Calculations on a neutral Ge monovacancy (V$_\text{Ge}$) (site 2 of 6) in Ge$_6$PbSi$_5$ in P3m1, no. 156 (36-atom supercell) with EV93 yield a mean density of states in a window of roughly ±0.4 eV centred on E$_F$ of 0.172 states/eV per atom.
Calculations on Cu$_3$NaS$_2$Te$_2$Zr in Cmm2, no. 35 with r2SCAN meta-GGA yield an orientationally averaged effective hole mass (harmonic average) of 0.514 m_0, an arithmetic mean of the Voigt and Reuss shear moduli of 18.20 GPa, a modulus of elasticity (Hill average) of 47.56 GPa, a polycrystalline Poisson's ratio ν (Hill average) of 0.306, an aggregate compressional wave velocity V$_P$ of 3.649 km/s and a transverse elastic wave velocity in the polycrystal of 1.928 km/s.
Calculations on Ba-site Y (Y$_\text{Ba}$) in cubic BaSi$_2$ (1 of 8 replaced) with optB88-vdW yield a calculated ε(lowest unoccupied) − ε(highest occupied) of 0.000 eV.
In the lab, undoped BaO3Zr (cubic perovskite, Pm-3m) shows a band gap of 4.74 eV (UV-visible transmittance). With DFT-LDA, we obtain for O-site P (P$_\text{O}$) in cubic BaO$_3$Zr in Pm-3m, no. 221 (P doping level: 8.33%) a calculated width of the largest electronic gap close to E$_F$ of 1.923 eV and a calculated ε(lowest unoccupied) − ε(highest occupied) of 0.000 eV.
Calculations on a neutral C monovacancy (V$_\text{C}$) (site 4 of 5) in C$_5$NbSi$_3$W in P3m1, no. 156 (40-atom supercell) with DFT (PBEsol) yield a mean density of states in a window of roughly ±0.4 eV centred on E$_F$ of 0.256 states/eV per atom.
Calculations on S-site As (As$_\text{S}$) (site 2 of 2) in Pb$_4$S$_3$Te in Cmmm, no. 65 (1 of 12 replaced) with r2SCAN meta-GGA yield a calculated width of the largest electronic gap close to E$_F$ of 0.209 eV and a calculated ε(lowest unoccupied) − ε(highest occupied) of 0.000 eV.
Calculations on a (10-10) film of Mn2Fe3Al4 (about 14 Å thick (on the ordered crystal's own axes), with In for the outermost Al) with DFT (PBEsol) yield a nearest-neighbor distance averaged over all atoms of 2.392 Å, a vertical distance between the top and bottom atoms of 14.19 Å and a distance from a substituted site to the nearest host atom in the film of 2.585 Å.
With v2-sregTM, we obtain for a neutral Au monovacancy (V$_\text{Au}$) in AuH$_3$Ti$_3$ in Pm-3n, no. 223 (28-atom supercell) a mean density of states in a window of roughly ±0.4 eV centred on E$_F$ of 0.693 states/eV per atom.
With HSE06 hybrid DFT, we obtain for P-site As (As$_\text{P}$) in BiO$_5$PPb in P-1, no. 2 (1 of 6 replaced) a unit cell dimension a of 5.999 Å, a cell parameter along the b axis of 7.021 Å, a length of lattice vector c of 7.043 Å, a mean distance between the dopant and its 4 nearest neighbours of 1.685 Å and a relative change in volume per atom of 1.118 %.
Calculations on the (0 0 1) surface plane of BiO$_3$Sc in P2$_1$/c, no. 14 (7.5 Å slab) with MACE-MPA-0 (machine-learned potential) yield a surface energy γ of 0.37 J m-2.
With DFT-LDA, we obtain for Mn substituting for Cu in 3R β-CuCNS in R3m (1 in 8) a net μ$_{spin}$ per cell of 4 μB and a largest local spin magnetic moment μ$_{spin}$ of 3.486 μB.
Calculations on the (010) surface of InGa2BAs4 in Cm (9.8 Å film) with HSE06 hybrid DFT yield a calculated band gap E$_g$ of 1.23 eV.
Calculations on GaIr$_2$Zn in Cmmm, no. 65 with r2SCAN+SOC yield a mean atomic volume of 13.6 Å^3/atom.
Calculations on Nb$_3$Zn in Pm-3n, no. 223 with DFT (PBEsol) yield a mean density of states in a window of roughly ±0.4 eV centred on E$_F$ of 1.249 states/eV per atom.
With r2SCAN meta-GGA, we obtain for the (1 0 0) surface plane of Al$_2$B$_2$CoMn$_2$ in Cmmm, no. 65 (4.3 Å slab) an E$_{vac}$ − E$_F$ of 4.34 eV.
With DFT (PBEsol), we obtain for a neutral Hf monovacancy (V$_\text{Hf}$) in HfPd$_2$Pt in Cmcm, no. 63 (32 atoms per supercell, pure elements as reference) a formation enthalpy of 5.17 eV.
With PBEsol+DMFT, we obtain for a neutral Ge monovacancy (V$_\text{Ge}$) in FeGeHf in P4/nmm, no. 129 (24-atom supercell) a largest local d moment surviving at long times in the paramagnet of 1.051 μB and a largest instantaneous d-shell magnetic moment of 2.040 μB.
Calculations on neutral interstitial C (C$_\text{i}$) in Ca$_4$Sr$_3$Zn in P4/mmm, no. 123 (32 atoms per supercell, pure elements as reference) with BEEF-vdW (remark: doubtful: it includes the strain energy of another functional's geometry) yield a formation enthalpy of 0.59 eV.
With HISS, we obtain for BeGePAs in I212121 a calculated width of the largest electronic gap close to E$_F$ of 1.702 eV and a calculated ε(lowest unoccupied) − ε(highest occupied) of 1.702 eV.
With HSE06 hybrid DFT, we obtain for a neutral O monovacancy (V$_\text{O}$) (next to 2 Ta) in K$_3$O$_9$PbTa$_2$ in P-3m1, no. 164 (30 atoms per supercell, pure elements as reference) (remark: doubtful: it includes the strain energy of another functional's geometry) a formation enthalpy of -1.50 eV.
Calculations on the (1 1 0) surface plane of PdPt$_8$ in I4/mmm, no. 139 (11.7 Å slab) with BEEF-vdW yield a calculated band gap E$_g$ of 0.00 eV.
With DFT (PBEsol), we obtain for the (11-20) surface plane of AlMo$_2$N$_4$W in P3m1, no. 156 (7.4 Å slab) (remark: doubtful: a missing or small moment may come from starting with too little spin, or none) a mean density of states in a window of roughly ±0.2 eV centred on E$_F$ of 0.334 states/eV per atom.
With DFT (PBEsol), we obtain for the (0 1 0) surface plane of FeSSe in P2$_1$/c, no. 14 (13.8 Å slab) a conduction band minimum below the vacuum level of 4.91 eV.
Calculations on the (100) surface of SrSnS2F in P4/nmm (5.8 Å film) with HSE06 hybrid DFT yield a calculated band gap E$_g$ of 0.00 eV.